Calculated properties

compound	space group	system	method	remark	result	lab value
GdSI	Pmmn	-	r2SCAN+rVV10	-	fraction of the positive contribution to thermal expansion canceled by modes with negative Grüneisen parameters at 300 K (r2SCAN) 1 %; minimum principal CTE α_min at 300 K (r2SCAN) 0.2 10⁻⁶/K; r2SCAN linear thermal expansion coefficient (LTEC) along the direction of maximum expansion at 300 K 55.1 10⁻⁶/K	-
Hf3TiGe7TcF32	Cm	-	HSE06	-	theoretical direct band gap 3.11 eV	-
Zn2SnSiN4	Pmn21	-	HSE06 with spin-orbit coupling where it matters	-	CBM effective mass 0.26 m_0	-
LiPtRhO4	P21/m	-	DD-RSH-CAM with spin-orbit coupling	-	theoretical bandgap difference (lowest direct − fundamental, DD-RSH-CAM) 0.00 eV	-
beta-V2O5	P21/m	-	HSE06	-	theoretical direct band gap 3.22 eV	V2O5 (Pmmn): smallest direct gap = 2.3 eV (powder, diffuse reflectance)
Ag5GaSi2O8	P-4	-	r²SCAN	-	theoretical bandgap energy 0.88 eV	-
CuZrNS	R-3m	element: Cu, temperature: 600, vacancies: 4	PET-MAD corrected by r2SCAN, by classical dynamics	from a line fitted to a curved Arrhenius plot	Cu diffusion activation energy Ea (4% of Cu sites vacant, MD with a DFT-corrected MLIP) 0.21 eV	-
PbBi25MnThTe7Se11S3 (001) surface	P1	-	PET-MAD, on structures that it relaxed and DFT didn't	on the Bi side of (001), nearest to Bi	Ea(H2O(g) dissociative adsorption, MLIP//MLIP) 2.54 eV; MLIP activation barrier Ea for dissociation of adsorbed H2O at MLIP-optimized geometries 2.66 eV; transition-state energy for H2O dissociation (MLIP energies and geometries) 2.54 eV	-
HfTa3Si2	Cmmm	-	r²SCAN	-	atomic volume 16.5 Å³ per atom	-
Sr3Ga2SnGe3O14 (10-10) surface	P321	-	r²SCAN	-	surface formation energy 1.15 J/m^2	-
LuSc22MoSe24S24	P1	-	r²SCAN	-	atomic volume 21.5 Å³ per atom	-
Zr3WRe5	Cmcm	(101) surface	r²SCAN	-	surface formation energy 3.06 J/m^2	-
MgPt2Ga2	P-3m1	-	HSE06	-	atomic volume 17.0 Å³ per atom	-
Bi3In3O2F14	Pc	-	r2SCAN+rVV10	-	formation energy -2.56 eV atom⁻¹	-
La7O7(O3)(O2)3	Cm	-	r²SCAN	-	density 5.72 g/cc; energy above the convex hull of competing phases 58 meV/atom; cohesive energy of the solid 5.98 eV atom⁻¹	-
K4PbSnGe2	I-4	-	the study of doping limits (r2SCAN+rVV10, against HSE06's band edges)	-	p-type pinning energy relative to the VBM -0.46 eV; n-type doping limit below the CBM -0.28 eV	-
InAlN2	Pna21	-	HSE06	-	theoretical direct band gap 2.78 eV; theoretical band gap including spin-orbit coupling 2.78 eV	Al0.5In0.5N (alloy, wurtzite, P63mc): optical gap = 2.56 eV (film, sputtered on sapphire, degenerate n-type 10^20-10^21 cm-3, Burstein-Moss shifted)
GaVO4	C2/m	-	r²SCAN	-	energy above the convex hull of competing phases 30 meV/atom	-
ScTaRu2	Fm-3m	-	r²SCAN	-	G-modulus 111 GPa; elastic modulus 286 GPa	-
La2SnS5	Pbam	-	r2SCAN+rVV10	-	net magnetization 0.00 Bohr magnetons per atom	-
G-phase Hf6Ni16Ge7	-	-	r²SCAN	-	G-modulus 96 GPa; elastic modulus 248 GPa	-
TlAgI2	I4/mcm	-	r²SCAN	-	theoretical direct band gap 1.92 eV	-
Ca4Bi2O	I-42d	-	r²SCAN	-	G-modulus 12 GPa; elastic modulus 33 GPa	-
Ba2TaN3	C2/c	-	r²SCAN	-	net magnetization 0.00 Bohr magnetons per atom	-